Calculated properties

GaAl2Sb3 (Cm), neutral Al vacancy (site 1 of 3), supercell size: 36 atoms by PBEsol => computed largest eigenvalue gap in the neighborhood of the Fermi level 0.488 eV, computed energy gap between occupied and unoccupied states 0.000 eV
GeSi5 (P-1) by PBEsol => computed largest eigenvalue gap in the neighborhood of the Fermi level 0.447 eV, computed energy gap between occupied and unoccupied states 0.447 eV
MgZnO2 (P3m1) by HSE06@PBE => computed largest eigenvalue gap in the neighborhood of the Fermi level 3.435 eV, computed energy gap between occupied and unoccupied states 3.435 eV; vs observed: MgZnO2 (alloy, P63mc): band gap = 4.5 eV (film)
Al2AsSb (P3m1) by HSE06 => computed largest eigenvalue gap in the neighborhood of the Fermi level 1.176 eV, computed energy gap between occupied and unoccupied states 1.176 eV
2H-WSe2 (P6_3/mmc), neutral Se vacancy, supercell size: 24 atoms by HSE06 => computed largest eigenvalue gap in the neighborhood of the Fermi level 1.015 eV, computed energy gap between occupied and unoccupied states 1.015 eV; vs observed: undoped WSe2 (layer-type, P63/mmc): band gap = 1.2 eV
ScAlN2 (R3m), neutral Al interstitial, supercell size: 28 atoms by r²SCAN (remark: doubtful: the moment doesn't fit the electron count, so bands are partly filled on this k-mesh) => computed largest eigenvalue gap in the neighborhood of the Fermi level 2.239 eV, computed energy gap between occupied and unoccupied states 0.000 eV
2H-SiC (P63mc), As substituting for C, under +1.5% of biaxial strain in the (0001) plane, 1 in 18 by RPBE+D3 => computed largest eigenvalue gap in the neighborhood of the Fermi level 1.830 eV, computed energy gap between occupied and unoccupied states 0.000 eV; vs observed: undoped SiC (2H, P63mc): band gap = 3.33 eV
Ba3Hf2SnO9 (P-3m1) by PBE => computed largest eigenvalue gap in the neighborhood of the Fermi level 4.179 eV, computed energy gap between occupied and unoccupied states 4.179 eV
β-GaSe (P6_3/mmc) by HSE06@PBE => computed largest eigenvalue gap in the neighborhood of the Fermi level 1.563 eV, computed energy gap between occupied and unoccupied states 1.563 eV; vs observed: band gap = 2.0 eV
Sc3Al2N5 (C2/m), neutral Al-on-Sc antisite (site 1 of 2), 30-atom cell by LDA (VWN) => computed largest eigenvalue gap in the neighborhood of the Fermi level 0.712 eV, computed energy gap between occupied and unoccupied states 0.712 eV
cubic SrTiO3 by PBEsol => computed largest eigenvalue gap in the neighborhood of the Fermi level 1.878 eV, computed energy gap between occupied and unoccupied states 1.878 eV; vs observed: band gap = 3.3 eV (cubic perovskite, indirect, approximate)
In6Te3Se2S (P3m1) by r²SCAN+rVV10 => computed largest eigenvalue gap in the neighborhood of the Fermi level 0.274 eV, computed energy gap between occupied and unoccupied states 0.274 eV
Cd4S3Se (P3m1), P-for-Se substitution, 25% P-doped by HSE06 (remark: doubtful: the k-mesh, or the interpolation on it, may be too coarse) => computed largest eigenvalue gap in the neighborhood of the Fermi level 1.414 eV, total magnetization of the cell 0.000 μB, largest on-site spin moment 0.000 μB
CdZn2S3 (P3m1) by revTPSS => computed largest eigenvalue gap in the neighborhood of the Fermi level 1.643 eV, computed energy gap between occupied and unoccupied states 1.643 eV
α-GeTe by HSE06@PBE => computed largest eigenvalue gap in the neighborhood of the Fermi level 0.692 eV, computed energy gap between occupied and unoccupied states 0.692 eV; vs observed: optical gap = 0.5 eV
CuHFCl (R3m), Co substituting for Cu, under -1% of biaxial strain in the (0001) plane (on the ordered crystal's own axes), 1 in 8 by PBE+D3(BJ) => computed largest eigenvalue gap in the neighborhood of the Fermi level 0.688 eV, computed energy gap between occupied and unoccupied states 0.097 eV